With GGA-PBE, we obtain for AuCuSnBi in No. 156 a cell volume per atom of 23.0 Å3/atom.

Calculations on ordered Sn0.5Si0.5S2 in No. 82 with GGA-PBE yield a cell volume per atom of 26.7 Å3/atom.

With GGA-PBEsol, we obtain for Ni2GeSi in Pmm2 a cell volume per atom of 12.1 Å3/atom.

Calculations on Ag3Pd in No. 221 with GGA-PBE yield a cell volume per atom of 17.2 Å3/atom.

With r²SCAN, we obtain for ordered CdSe0.25S0.5Te0.25 in No. 25 a cell volume per atom of 28.5 Å3/atom.

When Li2ZnGe (F-43m) is measured, the volume is 14.28 Å³/atom (diffraction). Calculations on Li2ZnGe in No. 216 with GGA-PBEsol yield a cell volume per atom of 14.2 Å3/atom.

With GGA-PBE, we obtain for Pb2ZrHfO6 in P4mm a cell volume per atom of 14.7 Å3/atom.

With MACE-MPA-0 (machine-learned potential), we obtain for BaPbSr2Sn4O12 in No. 139 a cell volume per atom of 14.1 Å3/atom.

With SevenNet-l3i5+D3(BJ) (machine-learned potential), we obtain for PbCaZr2O6 in No. 121 a cell volume per atom of 13.8 Å3/atom.

In the lab, MgSiO3 (Pbca) shows a volume of 10.41 Å³/atom (diffraction). With GGA-PBE, we obtain for MgSiO3 in R32 a cell volume per atom of 8.9 Å3/atom.

Calculations on Na2Zn2S3 in No. 14 with GGA-PBEsol yield a cell volume per atom of 21.0 Å3/atom.

With GGA-PBEsol, we obtain for BPSO3 in No. 1 a cell volume per atom of 12.8 Å3/atom.

With DFT-LDA, we obtain for Pt3Se4Te2 in No. 156 a cell volume per atom of 21.2 Å3/atom.

Calculations on ordered Cd0.5Mg0.25Hg0.25S0.5Se0.5 in No. 6 with PET-OMat-S (machine-learned potential) yield a cell volume per atom of 27.4 Å3/atom.

Measurements on NiAs2 (Pa-3) find a volume of 16.01 Å³/atom (diffraction). With GGA-PBEsol, we obtain for pyrite-type NiAs2 a cell volume per atom of 15.5 Å3/atom.

With SCAN, we obtain for ordered GaSb0.5P0.5 in No. 115 a cell volume per atom of 24.2 Å3/atom.

With PBE+D3(BJ), we obtain for ordered InP0.4As0.6 in No. 44 a cell volume per atom of 27.6 Å3/atom.

In experiments on InTaO4 (P2/c), the volume is 11.98 Å³/atom (diffraction). Calculations on InTaO4 in Cmcm with PET-OMAD-S (machine-learned potential) yield a cell volume per atom of 14.8 Å3/atom.

With GGA-PBEsol, we obtain for ordered TiPtGe0.5Si0.5 in No. 160 a cell volume per atom of 16.9 Å3/atom.

With GGA-PBE, we obtain for ordered Sn0.875Ge0.125 in No. 215 a cell volume per atom of 35.1 Å3/atom.

Calculations on Sc2AlN3 in No. 36 with GGA-PBEsol yield a cell volume per atom of 12.1 Å3/atom.

With GGA-PBEsol, we obtain for CoAlO3 in No. 148 a cell volume per atom of 8.5 Å3/atom.

Calculations on SiGe in Cmc21 with PET-MAD-S 1.6 (machine-learned potential) yield a cell volume per atom of 21.4 Å3/atom.

With GGA-PBEsol, we obtain for ordered GaSb0.25As0.75 in No. 215 a cell volume per atom of 24.1 Å3/atom.

Experimentally, NaCuSe (P4/nmm) has a volume of 19.11 Å³/atom (diffraction). With GGA-PBEsol, we obtain for NaCuSe in No. 129 a cell volume per atom of 18.4 Å3/atom.

With rev-vdW-DF2, we obtain for ordered W0.5Mo0.5Se0.5Te1.5 in No. 44 a cell volume per atom of 24.2 Å3/atom.

With BLYP, we obtain for MnFeNi in P3m1 a cell volume per atom of 11.1 Å3/atom.

Calculations on BiGaTe3 in C2/m with GGA-PBEsol yield a cell volume per atom of 29.6 Å3/atom.

With DFT-LDA, we obtain for ordered Cd0.5Zn0.5AlGaO4 in No. 44 a cell volume per atom of 10.2 Å3/atom.

In the lab, ScAuSn (F-43m) shows a volume of 22.04 Å³/atom (diffraction). With GGA-PBE, we obtain for half-Heusler ScAuSn a cell volume per atom of 23.0 Å3/atom.

Calculations on RuIrCo in No. 156 with MACE-MPA-0 (machine-learned potential) yield a cell volume per atom of 13.3 Å3/atom.

With PET-OMAD-S (machine-learned potential), we obtain for ordered Hg0.5Zn0.5Te in No. 160 a cell volume per atom of 31.2 Å3/atom.